formula, space group, system, method, result, expt.
MgZn₂O₃, P3m1, +1.5% isotropic strain within the (0001) plane, rigid-ion Morse (force field), strain energy 2.407 meV per atom; average in-plane stress (tensile positive) 2.057 GPa, -
o-HfO₂, Pca2₁, -, SevenNet-l3i5 (machine-learned potential), cell volume per atom 11.3 Å³ per atom, HfO2 (P21/c): volume 11.53 Å³/atom (diffraction)